Simulation summary

compound, symmetry, theory, remark, result, measured
Sr2Si5N8, Pmn21, HSE06+D3, -, computed smallest valence-to-conduction band separation at the same k-point 4.57 eV, "optical gap 4.4 eV (approximate, reflection spectrum)"
hcp Ru, P6_3/mmc, r2SCAN0, -, bulk modulus B 388 GPa, "bulk modulus 348 GPa (hcp, powder, 300 K, diamond-anvil cell x-ray diffraction)"
intermetallic Rh2FeSn, I4/mmm, r2SCAN+D3, -, magnetic moment 1.03 μ_B/atom, "saturation moment per atom 0.925 μB (tetragonally distorted Heusler, 4.2 K)"
CaFeSi2O6, C2/c, PBEsol, -, ε∞ 5.02, -
chalcopyrite MnGeP2, -, HSE06, -, computed band gap Eg 1.98 eV, -
α-Cs3Sb2Cl9, P321, PBEsol, -, formation energy per atom -1.48 eV per atom, -
CoTiO3 (cobalt titanium oxide), R-3, RPBE, "of the electrons alone, at long wavelengths", index of refraction 3.34; birefringence magnitude 0.767, -
inverse spinel MgFe2O4, Imma, r2SCAN+D3, D3 may have made this false, lattice parameter along the a axis 5.874 Å; cell length b 5.908 Å; c lattice constant 8.304 Å, -
Bi2ZnB2O7, Pba2, BEEF-vdW, -, volume per atom 12.7 Å3/atom, "volume 12.13 Å³/atom (293 K, diffraction)"
YbVO4 (ytterbium vanadium oxide), I4_1/amd, r2SCAN+D4, -, lattice parameter along the a axis 7.023 Å; c lattice constant 6.226 Å, "a = 7.043, c = 6.247 Å"
Eu9MgB20O41S2, P6_3/m, BLYP, -, lattice parameter along the a axis 8.433 Å; c lattice constant 25.492 Å, -
hexagonal YAlO3, P63/mmc, r2SCAN, -, computed smallest valence-to-conduction band separation at the same k-point 4.69 eV, -